Computed values

With PET-OMat-S (machine-learned potential), we obtain for HfFe2 (Fd-3m) (on the lattice of HfMo2) a lowest optical phonon at the zone centre (negative if imaginary) of -86.37 cm⁻¹.

With r2SCAN, we obtain for rutile ruthenium oxide (-1% biaxial strain parallel to (001)) a volume of 10.3 Å³/atom. As measured, unstrained RuO2 (P42/mnm) has a volume of 10.46 Å³/atom (diffraction).